Calculated properties

Formula & Symmetry & Case & Theory & Remark & Result & experimental value \\
\hline
cubic CaF$_{2}$ & - & ε$_{biax}$ = -2% in the (001) plane & PET-MAD-S 1.6 (machine-learned potential) & - & volume 13 A^3/atom & unstrained CaF2 (Fm-3m): volume 13.50 Å³/atom (100 K, diffraction) \\
NbO & Pm$\bar{3}$m & - & DFT-PBEsol & - & N(E) within ~0.2 eV of E$_{F}$ 0.370 states/eV per atom; Hill-averaged shear modulus G$_{H}$ 156.4 GPa; Young's modulus (Voigt–Reuss–Hill average) 392.4 GPa; c$_{11}$ 577.5 GPa; c$_{12}$ 110.6 GPa; c$_{44}$ 119.0 GPa & - \\
LiCd$_{2}$P$_{2}$ & I4/mmm & - & DFT-r2SCAN & - & mass density 4.635 g/cm3; mean NN distance 2.703 Å; a-axis lattice constant 4.274 Å; unit cell dimension c 11.52 Å; mean distance between the cadmium site and the 4 closest atoms 2.713 Å & - \\
Pt$_{2}$Ga$_{3}$ & P$\bar{3}$m1 & - & DFT-PBEsol & - & mass density 12.23 g/cm3; mean NN distance 2.523 Å; a-axis lattice constant 4.243 Å; unit cell dimension c 5.218 Å; average first-shell bond length around the Ga site 2.771 Å & a = 4.22, c = 5.17 Å (D5_13) \\
B2 VRu & Pm-3m & +5.4% shear strain between [001] and [110] & PET-OMat-S (machine-learned potential) & - & E(ε) − E(0) 11.53 meV per atom; shear stress component 5.098 GPa & - \\
TaMoCAs & P3m1 & - & SevenNet-l3i5 (machine-learned potential) & without LO-TO splitting & ω$_{max}$(Γ) 610 cm^-1 & - \\
Sn$_{3}$SiO$_{8}$ & Immm & - & DFT (LDA) & - & electron effective mass m* 0.24 m₀ & - \\
zinc-blende AlAs & F-43m & - & DFT-HSE06 & - & theoretical band gap 2.1 eV & band gap 2.16 eV (cubic, indirect) \\
rock-salt ScN & - & - & DFT-PBEsol & - & bulk modulus B$_{0}$ 214 GPa & bulk modulus 221 GPa (powder, synchrotron XRD in a diamond anvil cell to 53.9 GPa) \\
rock-salt TiC & - & - & optB88-vdW & - & volume 10 A^3/atom & volume 10.13 Å³/atom (diffraction) \\
CaZn$_{2}$Sb$_{2}$ & P$\bar{3}$m1 & ε$_{biax}$ = +1% in the (0001) plane & DFT-PBEsol & - & E(ε) − E(0) 1.580 meV per atom; direction-averaged in-plane stress σ$_{ip}$ (positive for tension) 1.026 GPa & - \\
rock-salt SrSe & Fm$\bar{3}$m & ε$_{biax}$ = -3.6% in the (001) plane & optB88-vdW & - & volume 29 A^3/atom & unstrained SrSe (Fm-3m): volume 30.23 Å³/atom (diffraction) \\
ZrRuN & P4/nmm & - & DFT-PBE & doubtful: it includes the strain energy of another functional's geometry & E$_{f}$ 0.1 eV/atom & - \\
HgCdSe$_{2}$ & R3m & at the lattice parameters of HgZnSe$_{2}$ & mBJ & - & theoretical lowest direct bandgap 0.937 eV & - \\
Li$_{2}$CuAs & P6$_{3}$/mmc & - & PET-OMAD-S (machine-learned potential) & - & E$_{f}$ -0.5 eV/atom & - \\
GeSi$_{5}$ & I$\bar{4}$m2 & - & PET-OMAD-S (machine-learned potential) & - & Hill-averaged shear modulus G$_{H}$ 48.72 GPa; Young's modulus (Voigt–Reuss–Hill average) 122.5 GPa; c$_{11}$ 156.2 GPa; c$_{12}$ 35.63 GPa; c$_{13}$ 60.63 GPa; c$_{33}$ 130.9 GPa & - \\
MoVC & P3m1 & - & DFT-PBEsol & - & room-temperature resistivity 11 μΩ cm & - \\
half-Heusler HfPtGe & F$\bar{4}$3m & ε$_{biax}$ = +1% in the (110) plane & PBEsol on HSE06 bands with spin–orbit coupling & - & directionally averaged electron mobility at 300 K 63.81 cm2/V·s; average electron mobility in the strained plane at 300 K 66.92 cm2/V·s; electron mobility perpendicular to the strained plane at 300 K 57.59 cm2/V·s; directionally averaged hole mobility at 300 K 308.4 cm2/V·s; average hole mobility in the strained plane at 300 K 207.3 cm2/V·s; hole mobility perpendicular to the strained plane at 300 K 510.6 cm2/V·s & - \\
Zn$_{3}$HgS$_{4}$ & P$\bar{4}$3m & - & DFT-PBEsol & - & theoretical band gap 1.2 eV & - \\
ZrTaC$_{2}$ & P4/mmm & - & DFT-r2SCAN & - & ρ$_{0λ}$ within the basal plane 10.43 10⁻¹⁶ Ω m²; ρλ figure of merit for c-axis transport 9.251 10⁻¹⁶ Ω m² & - \\
hcp Ag & P63/mmc & +1% biaxial strain in the (0001) plane & GFN1-xTB (tight binding) & without LO-TO splitting & ω$_{max}$(Γ) 167 cm^-1 & - \\
NbMo$_{3}$ & P4/mmm & - & DFT-PBEsol & - & room-temperature resistivity 4 μΩ cm & - \\
Hf$_{3}$SnO$_{8}$ & Immm & - & DFT-PBEsol & - & volume 12 A^3/atom & - \\
Li$_{4}$SeS & P4/mmm & - & PET-OMAD-S (machine-learned potential) & - & S-wave velocity of the polycrystalline material 3.440 km/s; θ$_{D}$^el 446.5 K & - \\